Computed values

Crystal & Symmetry & System & Theory & Remark & Result & lab value \\
\hline
AlSiSb & P3m1 & (112̄0)-plane biaxial strain: -3% & MACE-MPA-0 (machine-learned potential) & - & average volume per atom 25.7 Å³/atom & - \\
SrCuO₂ (strontium copper oxide) & Cmcm & strained +3.38% in shear between [001] and [100] & DFT-r2SCAN & - & DOS within ~0.2 eV of EF 0.169 states/eV per atom; E(ε) − E(0) 1.858 meV per atom; shear stress component 1.226 GPa & - \\
wurtzite BeO & - & under uniaxial strain of -3.6% in the [11̄00] direction & DFT-r2SCAN & - & hole eff. mass (directional harmonic avg.) 1.084 m₀; E(ε) − E(0) 12.21 meV per atom; uniaxial tensile stress (negative in compression) -15.43 GPa & - \\
Ba₂WO₅ (barium tungsten oxide) & Pnma & (001)-plane biaxial strain: +1.5% & SCAN+rVV10 & - & theoretical lowest direct bandgap 3.337 eV & unstrained Ba2WO5 (Pnma): band gap 3.9 eV (powder, UV-vis diffuse reflectance) \\
VSn₃S₆Se₂ & C2 & - & SevenNet-l3i5 (machine-learned potential) & without LO-TO splitting & highest-frequency Γ mode without LO–TO splitting 289 cm^-1 & - \\
Ti-Co-Cu compound Ti₄CoCu & P4/mmm & - & LDA (VWN) & - & theoretical bandgap energy 0.00 eV & - \\
Nb-Rh compound Nb₃Rh & Cmcm & - & DFT-r2SCAN & - & bulk modulus B0 206 GPa & - \\
Mn-Co-Al-Cd compound MnCo₄Al₂Cd & Pmmm & - & DFT-HSE06 & doubtful: the cell isn't fully relaxed; without LO-TO splitting & highest-frequency Γ mode without LO–TO splitting 295 cm^-1 & - \\